DFT results

At the DFT-PBEsol level, a neutral Ga vacancy defect (VGa) (site 5 of 6) in Ga2PAs (space group P3m1) (36-atom simulation cell) shows a mean outward displacement of first-shell atoms from the defect site of -0.172 Å and a largest atomic shift in the host crystal of 0.243 Å.
At the r²SCANh+D4 level, Ag substituting for Mg in MgZnO2 (space group P-4m2) (1 in 8) shows a calculated largest energy gap near the Fermi level of 1.572 eV, a calculated occupied-unoccupied gap of 1.044 eV, a total spin moment per cell of 1 μ_B and a maximum atom-resolved spin moment of 0.362 μ_B. Experiment gives MgZnO2 (alloy, P63mc) a band gap of 4.5 eV (film).
At the optB88-vdW level, an isolated sheet of HfZrS4 (space group C2/m) (1-layer-thick film) shows a hole effective mass (harmonic mean over directions) of 0.257 mₑ.
At the DFT-PBEsol level, a neutral O vacancy defect (VO) in cassiterite (stannic oxide) (O-rich case, periodic cell with 24 atoms) shows an E_f of 4.14 eV.
According to MACE-MPA-0 (machine-learned potential), the (010) surface of InAl5 (space group C2/m) (9.1 Å film) has a surface energy of 0.87 J/m2.
At the DFT-PBEsol level, Ga-site Zn (ZnGa) in a sheet of GaAlO3 (1 out of 7) shows a total spin moment per cell of 1 μ_B and a maximum atom-resolved spin moment of 0.113 μ_B.
According to DFT (LDA), Pb-site Bi (BiPb) in a sheet of lead diiodide (1 out of 12) has a vacuum work function of 3.89 eV.
According to DFT-PBEsol, RuFe2Ni (space group P4/mmm) has a mean density of states in a window of roughly ±0.2 eV centred on E_F of 1.204 states/eV per atom, a spin polarisation of the electronic states near the Fermi level of -12.31 % and a maximum atom-resolved spin moment of 2.240 μ_B.
According to SCAN, SnGe2SeTe2 (space group P3m1) (remark: doubtful: the k-points may have missed a band edge, or a crossing of bands) has a calculated largest energy gap near the Fermi level of 0.600 eV and a calculated occupied-unoccupied gap of 0.600 eV.
At the DFT-r2SCAN level, the (1 0 1) facet of Zr2Ni (space group I4/mcm) (d_slab = 6.0 Å) shows a mean density of states in a window of roughly ±0.2 eV centred on E_F of 1.050 states/eV per atom.
At the DFT-PBE level, a (111) film of In (about 8 Å thick, with Au for the outermost In) shows a vacuum work function of 4.00 eV.
At the HSE06@PBE level, zinc dichloride (space group R-3m) shows a calculated band gap E_g of 5.60 eV.
According to DFT (LDA), neutral interstitial Al (Al_i) in Al4GeO8 (space group C2/m) (26-atom simulation cell) has a calculated largest energy gap near the Fermi level of 2.388 eV and a calculated occupied-unoccupied gap of 0.061 eV.
According to DFT-PBE, the (11-20) facet of NiFe (space group P-6m2) (d_slab = 6.2 Å) has a surface energy of 2.59 J/m2.
According to PBE+D3, a thin (001)-oriented layer of silicon dioxide (film thickness ~7 Å) has an ionization potential (IP) of 8.08 eV.
According to DFT-PBE, the (0001) facet of dhcp elemental silver (d_slab = 11.7 Å) has a surface energy of 0.76 J/m2. When Ag (Fm-3m) is measured, the mean surface energy is 1.13 J/m² (solid-vapor interface).
At the PET-MAD-S 1.6 (machine-learned potential) level, the (1 1 0) facet of zinc blende indium(III) antimonide (space group F-43m) (d_slab = 7.0 Å) shows a surface energy of 0.49 J/m2.
According to DFT-PBE, Hf6In5 (space group P6_3/mmc) has a formation energy per atom of -0.12 eV/atom.
According to PW91, the (11-20) surface of Pb3Ge2Si (space group P3m1) (6.8 Å film) has a surface energy of 0.45 J/m2.
At the DFT-PBEsol level, the (1 1 1) facet of HfIr3 (space group Pm-3m) (d_slab = 6.8 Å) shows a ⟨d_NN⟩ of 2.715 Å, a separation of the film's two opposite outermost atomic planes of 4.473 Å and a minimum nearest-neighbour distance of 2.705 Å.
According to DFT-r2SCAN, the (11-20) surface of ScAlN2 (space group R3m) (6.6 Å film) has a surface energy of 1.59 J/m2.
According to DFT-PBEsol, AlInN2 (space group P-4m2) has a K_0 of 166 GPa.
According to DFT-PBEsol, the (11-20) facet of IrCoNiSi6 (space group P3m1) (d_slab = 5.8 Å) has a ⟨d_NN⟩ of 2.296 Å, a separation of the film's two opposite outermost atomic planes of 3.957 Å and a minimum nearest-neighbour distance of 2.231 Å.
According to DFT (LDA), La substituting for Ba in Ba2CaIrO6 (space group Fm-3m) (1 in 6) has a ΔE_sub of -1.81 eV.